Calculated properties

compound & space group & theory & calculated smallest direct gap [eV] & measured \\
\hline
trigonal InBN2 & P3m1, No. 156 & GW (G0W0@PBE) & 1.612 & - \\
MoWS4 & P-3m1 & PBE+D3(BJ) & 1.526 & MoWS4 (alloy, P63/mmc): smallest direct gap 1.92 eV (80 K, reflectance) \\